DFT results

With DFT-PBEsol, we obtain for tetragonal GeO2 a calculated largest gap near EF of 1.595 eV and a calculated gap between the highest occupied and lowest unoccupied levels of 1.595 eV. In experiments on it, the band gap is 4.68 eV (rutile).

With PBE0, we obtain for a neutral N vacancy (next to 1 Ge) in MgGeN2 (space group P3m1) (36-atom cell) a calculated largest gap near EF of 1.901 eV and a calculated gap between the highest occupied and lowest unoccupied levels of 0.000 eV. Measurements on MgGeN2 (Pna21) find a band gap of 4.28 eV (film, optical transmittance).

With HSE06@PBE, we obtain for ordered MoS0.25Se1.75 (space group P3m1, no. 156) a calculated largest gap near EF of 1.144 eV and a calculated gap between the highest occupied and lowest unoccupied levels of 1.144 eV.

With WC, we obtain for a neutral zinc-site vacancy (V_Zn) in a sheet of ZnGeCl6 (32-atom cell) a calculated largest gap near EF of 2.196 eV and a calculated gap between the highest occupied and lowest unoccupied levels of 0.056 eV.

With PBE0@PBE, we obtain for As substituting for S (site 2 of 4) in Al2SeS (space group P3m1) (1 in 12) (remark: doubtful) a calculated largest gap near EF of 1.309 eV and a net spin magnetization integrated over the cell of 1 μB.

With HSE06@PBE, we obtain for a neutral oxygen-site vacancy (V_O) (site 1 of 4) in ordered Hf0.5Zr0.5O2 (space group Pc, no. 7) (24-atom cell) a calculated largest gap near EF of 3.068 eV and a calculated gap between the highest occupied and lowest unoccupied levels of 2.151 eV.

With DFT-PBEsol, we obtain for an aluminum-on-germanium substitution (Al_Ge) in HfGeO4 (space group I41/a, no. 88) (25% Al) a calculated largest gap near EF of 4.011 eV and a calculated gap between the highest occupied and lowest unoccupied levels of 0.000 eV.

With hybrid DFT (HSE06), we obtain for an antimony-on-lead substitution (Sb_Pb) in a sheet of PbBr2 (25% Sb) (remark: doubtful) a calculated largest gap near EF of 1.379 eV.

Calculations on a neutral sulfur-site vacancy (V_S) (site 2 of 4) in Zn6S4SeTe (space group P3m1, no. 156) (36-atom cell) with HSE06@PBE yield a calculated largest gap near EF of 1.096 eV and a calculated gap between the highest occupied and lowest unoccupied levels of 1.096 eV.

With PBE0+D3(BJ), we obtain for a carbon-on-nitrogen substitution (C_N) (next to 1 In and 3 Sc) in ordered Sc0.5In0.5N (space group Pmn21, no. 31) (1 in 16) a calculated largest gap near EF of 2.498 eV, a calculated gap between the highest occupied and lowest unoccupied levels of 2.498 eV, a net spin magnetization integrated over the cell of 1 μB and a largest single-site spin moment (m_max) of 0.514 μB.

Calculations on Ge2SiN4 (space group R3m) with HSE06+D3(BJ)-ATM yield a calculated largest gap near EF of 3.114 eV and a calculated gap between the highest occupied and lowest unoccupied levels of 3.114 eV.

With DFT-PBEsol, we obtain for Cl substituting for O (4-fold site) in hexagonal La2O3 (space group P-3m1) (1 in 18) a calculated largest gap near EF of 3.511 eV and a calculated gap between the highest occupied and lowest unoccupied levels of 0.000 eV. As measured, undoped La2O3 (P-3m1) has a band gap of 5.4 eV (single crystal, optical absorption edge).